Simulation summary

At the PET-OMAD-S+D3(BJ) (machine-learned potential) level, trigonal ZrSSe in P3m1 (remark: without LO-TO splitting) shows a highest zone-center phonon of 323 cm⁻¹.
At the Tersoff (force field) level, cubic ordered Si₀.₁₂₅Ge₀.₈₇₅ in P4̄3m (biaxial ε∥ = -1.6%, (111) plane) (remark: without LO-TO splitting) shows a highest zone-center phonon of 430 cm⁻¹.
At the PET-OMat-S (machine-learned potential) level, monoclinic Co₃Cd₄ in C2/m (remark: without LO-TO splitting) shows a highest zone-center phonon of 226 cm⁻¹.
According to LDA, zinc-blende ScP (remark: without LO-TO splitting) has a highest zone-center phonon of 333 cm⁻¹.
According to PBE, Ba2YTaO6 in Fm-3m (remark: without LO-TO splitting) has a highest zone-center phonon of 796 cm⁻¹.
According to MACE-MPA-0 (machine-learned potential), orthorhombic KSbCrO₃ in Imm2 (remark: doubtful: it relaxed to a cell whose proportions differ from the given one's by over 8%; without LO-TO splitting) has a highest zone-center phonon of 559 cm⁻¹.
According to MACE-MPA-0 (machine-learned potential), GdScO3 in P3m1 (remark: without LO-TO splitting) has a highest zone-center phonon of 532 cm⁻¹. As measured, GdScO3 (Pnma) has a highest zone-centre phonon of 669 cm⁻¹ (single crystal, polarized Raman scattering at room temperature).
At the PBEsol level, monoclinic Pb₃ZrTi₂O₉ in Cm (remark: without LO-TO splitting) shows a highest zone-center phonon of 799 cm⁻¹.
According to PBEsol, orthorhombic MgAl₃ in Cmmm (biaxial ε∥ = +1.5%, (001) plane) (remark: without LO-TO splitting) has a highest zone-center phonon of 316 cm⁻¹.
According to PBEsol, GaAlNP in R3m (at 10 GPa) (remark: without LO-TO splitting) has a highest zone-center phonon of 579 cm⁻¹.
According to MACE-MPA-0 (machine-learned potential), GaAlSe3 in R-3c (remark: without LO-TO splitting) has a highest zone-center phonon of 265 cm⁻¹.
At the MACE-MPA-0 (machine-learned potential) level, Hf2WTi2N5 in Imm2 (remark: without LO-TO splitting) shows a highest zone-center phonon of 528 cm⁻¹.
At the GFN1-xTB (tight binding) level, SnSi7 in P-43m (+1% biaxial strain in the (001) plane, other dimensions held) (remark: without LO-TO splitting) shows a highest zone-center phonon of 426 cm⁻¹.
According to PBE+D3(BJ), beta-H₂CdO₂ (-1.5% axial strain along [0001] at fixed cross-section) (remark: without LO-TO splitting) has a highest zone-center phonon of 3683 cm⁻¹. Measurements on unstrained H2CdO2 (P-3m1) find a highest zone-centre phonon of 3607 cm⁻¹ (powder, infrared absorption).
At the PET-MAD-S 1.6 (machine-learned potential) level, monoclinic SnGe₂O₆ in C2/c (biaxial ε∥ = +0.5%, (001) plane) (remark: without LO-TO splitting) shows a highest zone-center phonon of 962 cm⁻¹.
At the rev-vdW-DF2 level, rhombohedral NiCl₂ in R3̄m (cell parameters taken from NiBr₂) (remark: without LO-TO splitting) shows a highest zone-center phonon of 236 cm⁻¹.